| compound | symmetry | case | method | remark | result | experiment |
|---|---|---|---|---|---|---|
| SbSI | No. 12 | - | TASK | - | calculated largest energy gap near the Fermi level 2.153 eV; calculated energy gap between occupied and unoccupied states 2.153 eV | SbSI (paraelectric orthorhombic Pnma): band gap 1.89 eV (single crystal, 300 K, optical absorption spectroscopy) |
| B1 ZnO | - | - | PBEsol+U | - | calculated largest energy gap near the Fermi level 1.229 eV; calculated energy gap between occupied and unoccupied states 1.229 eV | ZnO (P63mc): band gap 3.37 eV (300 K) |
| MgZn5O6 | P-4m2 | - | DD-RSH-CAM | - | calculated largest energy gap near the Fermi level 4.322 eV; calculated energy gap between occupied and unoccupied states 4.322 eV | - |
| Mg₂SiO₄ | No. 164 | Bi_Si center, 1 out of 6 | PBEsol | - | calculated largest energy gap near the Fermi level 2.935 eV; calculated energy gap between occupied and unoccupied states 0.319 eV | undoped Mg2SiO4 (forsterite, Pnma): band gap 8.7 eV (300 K, normal-incidence specular reflectance) |
| Hg3Zn2Te5 | F222 | - | HSE06 | - | calculated largest energy gap near the Fermi level 0.653 eV; calculated energy gap between occupied and unoccupied states 0.653 eV | - |
| Ga₇P₂As₂Sb₃ | No. 8 | - | r2SCAN+rVV10 | - | calculated largest energy gap near the Fermi level 0.237 eV; calculated energy gap between occupied and unoccupied states 0.237 eV | - |
| Tl₂SeBr₆ | No. 87 | neutral Se_Br center (site 1 of 2), supercell of 36 atoms | HSE06 | doubtful: the run may have ended in a false, metastable or unconverged electronic or spin state | calculated largest energy gap near the Fermi level 1.849 eV; calculated energy gap between occupied and unoccupied states 0.000 eV; maximum atom-resolved spin moment 0.506 μ_B | - |
| wolframite-type MgMoO₄ | - | Zn_Mo center, 1 out of 4 | DD-RSH-CAM | doubtful | calculated largest energy gap near the Fermi level 3.089 eV | MgMoO4 (C2/m): optical gap 4.97 eV (the energy at which the edge's Urbach tails converge, from 100 to 500 K, by optical absorption, on a single crystal) |
| PbSn₂S₃ | No. 2 | - | PBEsol | - | calculated largest energy gap near the Fermi level 0.684 eV; calculated energy gap between occupied and unoccupied states 0.684 eV | - |
| Hf₃SiO₈ | No. 215 | Bi_Si center, 1 out of 4 | HLE17 | - | calculated largest energy gap near the Fermi level 2.304 eV; calculated energy gap between occupied and unoccupied states 0.481 eV | - |
| SbFeO₂F₂ | No. 15 | Se_O center, 1 out of 12 | optPBE-vdW | - | calculated largest energy gap near the Fermi level 0.289 eV; calculated energy gap between occupied and unoccupied states 0.289 eV | - |
| scheelite-type BaMoO4 | I41/a | Pd substituting for Mo, 1 in 4 | r2SCAN | doubtful | calculated largest energy gap near the Fermi level 2.173 eV | undoped BaMoO4 (I41/a): band gap 4.43 eV (Urbach fit of absorption edge) |